GGA-PBEsol run on Ge2SnSiO8 in Pm finished: lattice constant a = 4.447 Å, lattice constant b = 2.925 Å, lattice constant c = 8.963 Å, density = 5.983 g/cm³, mean distance to the nearest neighbour = 1.870 Å, β of the conventional cell = 90.62 °
mBJ run on KBe2BO3F2 in R32, rhombohedral, uniaxially strained by -0.8% along [11-20] finished: mean electron effective mass = 0.69 m_e
GGA-PBE run on Au2CuInSn in P3m1 finished: density of states within about 0.2 eV of the Fermi level = 0.344 states/eV per atom
HSE06 hybrid DFT run on KCaCO3F in P-6m2, hexagonal finished: calculated smallest direct gap = 6.065 eV
GW (G₀W₀@PBE) run on Al2CO in P-6m2, hexagonal, external pressure of 9 GPa finished: calculated smallest direct gap = 3.575 eV
PET-OMAD-S (machine-learned potential) run on In2PAs in R3m, rhombohedral finished: volume = 26.8 Å³/atom
GGA-PBEsol run on Ti in P6/mmm, hexagonal, (11-20) biaxial strain, ε = +0.8% finished: volume = 16.6 Å³/atom; vs observed: unstrained Ti (P63/mmc): volume 17.64 Å³/atom (diffraction)
GGA-PBEsol run on CaMgAsCl in Pmm2, orthorhombic finished: density = 3.076 g/cm³, mean distance to the nearest neighbour = 2.638 Å, lattice constant a = 4.227 Å, lattice constant b = 5.246 Å, lattice constant c = 4.254 Å, mean distance from the Cl site to its 4 nearest neighbours = 2.645 Å
GGA-PBEsol run on ScMg2TaS6 in Fm-3m, cubic finished: density of states within about 0.2 eV of the Fermi level = 0.377 states/eV per atom
rev-vdW-DF2 run on NiAl2 in P-3m1, trigonal, uniaxially strained by -0.8% along [0001] finished: lowest optical phonon at the zone centre (negative if imaginary) = 169.5 cm⁻¹
RPBE run on NbN in P6_3mc, hexagonal finished: volume = 13.4 Å³/atom; vs observed: NbN (Fm-3m): volume 10.47 Å³/atom (diffraction)
HSE06 hybrid DFT run on 4H-Ge in P63/mmc, -1.2% biaxial strain in the (0001) plane finished: calculated band gap = 0.44 eV
GGA-PBEsol run on A15 Nb3Pt in Pm-3n, +3% biaxial strain in the (111) plane finished: calculated band gap = 0.00 eV; vs observed: unstrained Nb3Pt (A15, Pm-3n): band gap 0 eV (a metal, no gap)
DFT-LDA run on cubic PbTiO3 finished: Poisson's ratio (Hill average) = 0.281, longitudinal speed of sound in a polycrystal = 6.356 km/s, transverse speed of sound in a polycrystal = 3.507 km/s, elastic Debye temperature = 512.2 K; vs observed: PbTiO3 (phase not stated): Poisson's ratio 0.2 (approximate, ceramic with PbTiO3 main phase); PbTiO3 (P4mm): Debye temperature 337 K (polycrystal, calorimetric, specific heat)
DFT-LDA run on ZnCdTe2 in P-4m2, tetragonal, (001) biaxial strain, ε = +1.2% finished: calculated band gap = 0.86 eV
WC run on YbMn2Sb2 in P-3m1, trigonal, (0001) biaxial strain, ε = -1% finished: largest spin moment on one atom = 3.554 μB; vs observed: unstrained YbMn2Sb2 (P-3m1): ordered moment 3.6 μB (for Mn, give or take 0.1, by neutron diffraction)